DFT results

KLaRu₂O₆ (I4̄2m, no. 121) by DFT-r2SCAN => magnetic moment 0.4 μB/atom
CoAgAl₂ (P4/mmm, no. 123), moments aligned ferromagnetically by DFT (LDA) => magnetic moment 0.1 μB/atom
SrVBi₂ (I4/mmm, no. 139), biaxially strained by -1.5% in the (001) plane, cell otherwise fixed by revPBE => magnetic moment 0.7 μB/atom
TiCo₂Mn (Fm3̄m, no. 225) by vdW-DF-cx => magnetic moment 1.2 μB/atom
Ba₂SrIrO₆ (Fm3̄m, no. 225) by DFT-PBEsol => magnetic moment 0.3 μB/atom
Co3Pt (Pm-3m), at 10 GPa by DFT-PBEsol => magnetic moment 1.3 μB/atom
InGaCuO₄ (R3m, no. 160) by DFT-PBEsol => magnetic moment 0.1 μB/atom
VSnTe₄ (P2/m, no. 10) by HSEsol => magnetic moment 0.0 μB/atom
VPtS₂Se₂, 2D slab by PW91 => magnetic moment 0.2 μB/atom
Ni₂PCl (P3m1, no. 156) by DFT-PBE => magnetic moment 0.1 μB/atom
VBi₂FeO₆ (C2/c, no. 15) by PBE+U => magnetic moment 0.5 μB/atom
murashkoite (iron monophosphide), +1.5% isotropic strain within the (001) plane by DFT-PBEsol => magnetic moment 0.0 μB/atom
NiFe (Pm3̄m, no. 221) by DFT-PBEsol => magnetic moment 1.7 μB/atom [expt.: Fe0.5Ni0.5 (alloy, Fm-3m): saturation moment per atom 1.69 μB (experimental value quoted from Swartzendruber et al.)]
FeCoPtNi (Pmmm, no. 47) by revPBE => magnetic moment 1.4 μB/atom [expt.: FeCoPtNi (alloy, Fm-3m): saturation moment per atom 1.452 μB (50 K, isothermal magnetization)]
Mn3Al (Fm-3m) by WC (remark: not the ground state) => magnetic moment 0.6 μB/atom
LaAgV₂O₆ (P4/mmm, no. 123), at 4 GPa by DFT-PBEsol => magnetic moment 0.1 μB/atom